Simulation summary

Task: estimate the hybrid DFT (HSE06) result for Cd7S6Se (R3m).
Answer: computed maximum gap around the Fermi energy 1.688 eV and computed HOMO-LUMO gap 1.688 eV

Task: estimate the DFT (LDA) result for Ba2CdPoO6 (Fm-3m).
Answer: computed maximum gap around the Fermi energy 1.543 eV and computed HOMO-LUMO gap 0.000 eV

Q: What does GW (G₀W₀@r2SCAN) give for orthorhombic calcium fluoride?
A: The computed maximum gap around the Fermi energy is 11.26 eV and the computed HOMO-LUMO gap is 11.26 eV.
Experiment gives CaF2 (Fm-3m) a band gap of 11.8 eV (indirect).

Q: What does DFT-PBEsol give for Ge substituting for As in CaMgAsO4F (C2/c) (1 in 4)?
A: The computed maximum gap around the Fermi energy is 3.874 eV and the computed HOMO-LUMO gap is 0.263 eV.

Q: What does DSH give for strontium metatantalate (P4/mmm)?
A: The computed maximum gap around the Fermi energy is 4.699 eV and the computed HOMO-LUMO gap is 4.699 eV.
Measurements on SrTa2O6 (phase not stated) find a band gap of 4.4 eV (powder).

Task: estimate the HSE06+D3(BJ) result for a neutral Mo antisite on the W site in ordered W₀.₅Mo₀.₅AsBr (P3m1) (24 atoms/cell).
Answer: computed maximum gap around the Fermi energy 1.084 eV and computed HOMO-LUMO gap 1.084 eV

Q: What does vdW-DF give for Cl on the S site (site 2 of 3) in ordered PbS₀.₅Se₀.₅ (Pm) (1-in-6 replacement)?
A: The computed maximum gap around the Fermi energy is 0.284 eV and the computed HOMO-LUMO gap is 0.000 eV.
Experimentally, undoped PbS0.5Se0.5 (alloy, Fm-3m) has a band gap of 0.33 eV (300 K).

Task: estimate the DD-PBE0 result for Al₃B₅N₅P₃ (Cm).
Answer: computed maximum gap around the Fermi energy 1.778 eV and computed HOMO-LUMO gap 1.778 eV